Computed values

tetragonal AuLa₂CaBa (P4/mmm); PBEsol; electronic DOS in a window of about ±0.2 eV centered on the Fermi energy 1.411 states/eV per atom; VRH shear modulus G 14.05 GPa; Hill Young's modulus EH 36.77 GPa; elastic stiffness coefficient c11 61.96 GPa; elastic stiffness coefficient c12 29.67 GPa; elastic stiffness coefficient c13 12.96 GPa
monoclinic Zn₃Cd₃O₂Te₄ (Cm); MACE-MPA-0 (machine-learned potential); VRH shear modulus G 9.20 GPa; Hill Young's modulus EH 25.15 GPa; Poisson's ratio (Hill) 0.366; polycrystalline P-wave velocity 2.788 km s⁻¹; transverse sound velocity vt of the polycrystalline aggregate 1.281 km s⁻¹; elastic Debye temperature θD 144.1 K
rhombohedral Fe₃Cd₂Si (R-3m); SevenNet-0 (machine-learned potential); bulk elastic modulus 110 GPa
tetragonal mercury(II) telluride (HgTe) (P4₂/mnm), +0.5% (001) biaxial strain; r2SCAN (remark: without LO-TO splitting); highest optical phonon frequency at Γ 134 cm^-1 [experiment: HgTe (zinc blende, F-43m): highest zone-centre phonon = 116 cm⁻¹ (film, 1.5 K, resonant Raman scattering)]
cubic Zr₃MgN (Pm-3m); LDA; lowest ω_opt(Γ) (< 0 if imaginary) 177.2 cm^-1
TaNbC2 (Pmmn); PBEsol (remark: without LO-TO splitting); highest optical phonon frequency at Γ 661 cm^-1
Lu2PdAg (P4/mmm); PBEsol; cell volume per atom 20.5 Å^3/atom
orthorhombic PdIrO₄ (Cmmm); r2SCAN; magnetization M 0.20 μ_B/atom